Q: What does r2SCAN meta-GGA give for CdGa₄Bi₄Se in #160 (at p = 6 GPa)?
A: The lattice constant a is 4.312 Å, the lattice constant c is 52.68 Å, the density is 7.671 g/cm³, the mean distance to the nearest neighbour is 2.594 Å, the shortest distance from Se to its first shell of neighbours is 2.396 Å and the longest distance from Se to its first shell of neighbours is 2.641 Å.

Task: estimate the DFT (PBEsol) result for a 2D sheet of BiSbSeTe₂.
Answer: lattice constant a 4.217 Å, mean distance to the nearest neighbour 2.962 Å and height between the outermost atoms 7.299 Å

Task: estimate the DFT (PBEsol) result for tetragonal perovskite strontium molybdate(IV).
Answer: lattice constant a 5.592 Å, lattice constant c 7.909 Å, density 6.219 g/cm³ and mean distance to the nearest neighbour 2.138 Å
Experimentally, SrMoO3 (cubic perovskite, Pm-3m) has a density of 6.127 g/cm³ (theoretical density).

Q: What does r2SCAN+D3(BJ) give for C₁₀H₁₂N₂ in #9 (at p = 2 GPa)?
A: The lattice constant a is 4.656 Å, the lattice constant c is 9.748 Å, the density is 1.424 g/cm³, the mean distance to the nearest neighbour is 1.126 Å, the shortest distance from H to its first shell of neighbours is 1.041 Å and the longest distance from H to its first shell of neighbours is 1.096 Å.
When C10H12N2 (Cc) is measured, a = 5.113, b = 16.402, c = 10.171 Å (single crystal, 100 K, single-crystal X-ray diffraction, on the paper's own axes).

Task: estimate the r2SCAN meta-GGA result for CoSe2 in C2/m (at 9 GPa).
Answer: lattice constant a 17.52 Å, lattice constant b 3.469 Å, lattice constant c 4.707 Å, density 7.556 g/cm³, mean distance to the nearest neighbour 2.301 Å and shortest distance from Se to its first shell of neighbours 2.279 Å
Experimentally, CoSe2 (trogtalite, pyrite type, cubic, Pa-3) at ambient pressure has a density of 7.09 g/cm³.

Q: What does r2SCAN meta-GGA give for zirconium monosulfide (ZrS) in #129?
A: The lattice constant a is 3.599 Å, the lattice constant c is 5.560 Å, the density is 5.686 g/cm³, the mean distance to the nearest neighbour is 2.622 Å, the shortest distance from S to its first shell of neighbours is 2.622 Å and the longest distance from S to its first shell of neighbours is 2.870 Å.
When it is measured, a = 3.55, c = 6.31 Å (tetragonal).

Q: What does r2SCAN meta-GGA give for BaSrIn4O8 in Pm?
A: The lattice constant a is 6.351 Å, the lattice constant b is 4.327 Å, the lattice constant c is 7.964 Å, the density is 6.283 g/cm³, the mean distance to the nearest neighbour is 2.227 Å and the β of the conventional cell is 101.3 °.

Task: estimate the DFT (PBEsol) result for Ba₂UNiO₆ in #225.
Answer: lattice constant a 8.251 Å, density 7.892 g/cm³ and mean distance to the nearest neighbour 2.225 Å
As measured, Ba2UNiO6 (Fm-3m) has a = 8.336 Å (experimental value quoted from Galasso).

Q: What does DFT (PBEsol) give for Ti₂FeIr₂PdZnGa in #24 (+1.2% strain applied along the [100] axis)?
A: The lattice constant a is 5.828 Å, the lattice constant b is 5.889 Å, the lattice constant c is 12.73 Å, the density is 11.82 g/cm³, the mean distance to the nearest neighbour is 2.580 Å and the shortest distance from Zn to its first shell of neighbours is 2.590 Å.

Q: What does HSE06 hybrid DFT give for CaGe2O5 in P-1 (at 6 GPa)?
A: The lattice constant a is 5.330 Å, the lattice constant b is 5.495 Å, the lattice constant c is 6.792 Å, the density is 5.037 g/cm³, the mean distance to the nearest neighbour is 1.820 Å and the longest distance from Ge to its first shell of neighbours is 1.953 Å.
Measurements on CaGe2O5 (P-1) find c = 6.862 Å (powder X-ray diffraction, on the paper's own axes). Measurements on CaGe2O5 (phase not stated) at ambient pressure find a density of 4.86 g/cm³.

Q: What does DFT (PBEsol) give for FeCo₂PtN in #123?
A: The lattice constant a is 3.739 Å, the lattice constant c is 3.819 Å, the density is 11.91 g/cm³, the mean distance to the nearest neighbour is 2.032 Å, the shortest distance from Fe to its first shell of neighbours is 1.910 Å and the longest distance from Fe to its first shell of neighbours is 1.910 Å.

Q: What does r2SCAN+D3(BJ) give for C₁₀H₂₄P₂O₄ in #12 (remark: doubtful)?
A: The lattice constant a is 12.23 Å and the lattice constant c is 8.057 Å.

Q: What does r2SCAN meta-GGA give for Pb₇Bi₂ in #162 (remark: doubtful: the k-mesh, or the interpolation on it, may be too coarse)?
A: The lattice constant a is 6.207 Å, the lattice constant c is 8.470 Å, the mean distance to the nearest neighbour is 3.477 Å, the shortest distance from Pb to its first shell of neighbours is 3.476 Å and the longest distance from Pb to its first shell of neighbours is 3.585 Å.

Task: estimate the r2SCAN+D3(BJ) result for C₃H₃IN₂O₃ in #11 (at p = 1.5 GPa).
Answer: lattice constant a 6.625 Å, lattice constant b 6.137 Å, lattice constant c 7.133 Å, density 2.888 g/cm³, mean distance to the nearest neighbour 1.287 Å and shortest distance from H to its first shell of neighbours 1.082 Å

Q: What does r2SCAN meta-GGA give for Au₈Ag in #139 (+1% strain applied along the [110] axis) (remark: doubtful: the k-mesh, or the interpolation on it, may be too coarse)?
A: The lattice constant a is 10.53 Å, the lattice constant c is 2.883 Å, the mean distance to the nearest neighbour is 2.851 Å, the shortest distance from Au to its first shell of neighbours is 2.848 Å, the longest distance from Au to its first shell of neighbours is 2.904 Å and the mean transverse strain is -0.280 %.

Q: What does r2SCAN+D3(BJ) give for C₄H₉N₇ in #11?
A: The lattice constant a is 6.959 Å, the lattice constant b is 6.680 Å, the lattice constant c is 7.628 Å, the density is 1.462 g/cm³, the mean distance to the nearest neighbour is 1.133 Å and the β of the conventional cell is 96.40 °.
Experimentally, it has a = 7.004, b = 7.018, c = 7.719 Å (single crystal, 273.15 K, single-crystal X-ray diffraction, on the paper's own axes).

Q: What does HSE06 hybrid DFT give for Zn7S5SeTe in R3m (+1% uniaxial strain along [0001])?
A: The lattice constant a is 3.927 Å, the lattice constant c is 68.39 Å, the density is 4.497 g/cm³, the mean distance to the nearest neighbour is 2.386 Å, the shortest distance from S to its first shell of neighbours is 2.344 Å and the longest distance from S to its first shell of neighbours is 2.390 Å.

Q: What does r2SCAN meta-GGA give for C₄H₂₄F₁₂N₁₂Zr₂ in #2 (remark: doubtful: the cell may not be fully relaxed)?
A: The lattice constant a is 8.162 Å, the lattice constant b is 8.230 Å, the lattice constant c is 9.988 Å and the density is 1.928 g/cm³.

Q: What does HSE06 hybrid DFT give for Cd4HgSe2Te3 in R3m (+2.4% uniaxial strain along [11-20])?
A: The lattice constant a is 4.517 Å, the lattice constant c is 55.13 Å, the density is 5.991 g/cm³, the mean distance to the nearest neighbour is 2.738 Å, the shortest distance from Cd to its first shell of neighbours is 2.666 Å and the longest distance from Cd to its first shell of neighbours is 2.847 Å.

Task: estimate the r2SCAN meta-GGA result for YRu in #221.
Answer: lattice constant a 3.392 Å, density 8.080 g/cm³, mean distance to the nearest neighbour 2.938 Å and shortest distance from Ru to another atom 2.938 Å

Task: estimate the HSE06 hybrid DFT result for K₂CdGeSe₃S in #8.
Answer: lattice constant a 6.811 Å, lattice constant b 11.38 Å, lattice constant c 6.635 Å, density 3.995 g/cm³ and mean distance to the nearest neighbour 2.594 Å

Q: What does r2SCAN+rVV10 give for Sn2STe in Amm2?
A: The lattice constant a is 4.340 Å, the lattice constant b is 4.343 Å, the lattice constant c is 11.92 Å, the density is 5.867 g/cm³, the mean distance to the nearest neighbour is 2.730 Å and the shortest distance from Sn to another atom is 2.554 Å.

Task: estimate the HSE06+D3 result for C10H7F2N3O in P-1.
Answer: lattice constant a 4.681 Å, lattice constant b 9.726 Å, lattice constant c 10.64 Å, density 1.585 g/cm³, mean distance to the nearest neighbour 1.185 Å and shortest distance from N to its first shell of neighbours 1.318 Å

Q: What does DFT (PBEsol) give for Fe₈InGaAl₆ in #69 (spin-unpolarized)?
A: The lattice constant a is 5.776 Å, the lattice constant b is 8.164 Å, the lattice constant c is 16.30 Å, the density is 6.853 g/cm³ and the mean distance to the nearest neighbour is 2.469 Å.

Q: What does r2SCAN meta-GGA give for ZnCdSn₄O₆ in #6?
A: The lattice constant a is 5.755 Å, the lattice constant b is 4.068 Å, the lattice constant c is 9.266 Å, the density is 5.734 g/cm³, the mean distance to the nearest neighbour is 2.090 Å and the β of the conventional cell is 91.94 °.

Task: estimate the r2SCAN meta-GGA result for CrV₂NbN₄ in #160.
Answer: lattice constant a 3.001 Å, lattice constant c 29.20 Å, density 6.623 g/cm³ and mean distance to the nearest neighbour 2.095 Å

Task: estimate the r2SCAN meta-GGA result for CuNCO in #8 (+2.4% strain applied along the [010] axis).
Answer: lattice constant a 6.637 Å, lattice constant b 11.73 Å, lattice constant c 5.505 Å, density 3.274 g/cm³, mean distance to the nearest neighbour 1.369 Å and shortest distance from O to its first shell of neighbours 1.177 Å

Q: What does PBE+U give for Na₂Ni₅Ge₄O₁₄ in #2?
A: The lattice constant a is 5.705 Å, the lattice constant b is 7.681 Å and the lattice constant c is 8.311 Å.

Q: What does r2SCAN+rVV10 give for ZrTiNi₄Te₆ in #6?
A: The lattice constant a is 7.377 Å, the lattice constant b is 3.852 Å, the lattice constant c is 10.23 Å, the density is 6.772 g/cm³, the mean distance to the nearest neighbour is 2.547 Å and the β of the conventional cell is 106.0 °.

Q: What does r2SCAN+rVV10 give for Pb3Cd2S5 in R3m?
A: The lattice constant a is 4.141 Å, the lattice constant c is 53.44 Å, the density is 6.320 g/cm³ and the mean distance to the nearest neighbour is 2.638 Å.

Q: What does HSE06+D3 give for C22H10Cl4N2 in P-1 (at 1.5 GPa)?
A: The lattice constant a is 7.038 Å, the lattice constant b is 8.399 Å, the lattice constant c is 8.566 Å, the density is 1.712 g/cm³, the mean distance to the nearest neighbour is 1.235 Å and the shortest distance from C to its first shell of neighbours is 1.081 Å.

Task: estimate the HSE06+D3 result for CClN in #107 (at p = 1.5 GPa).
Answer: lattice constant a 4.738 Å, lattice constant c 5.548 Å, density 1.639 g/cm³ and mean distance to the nearest neighbour 1.304 Å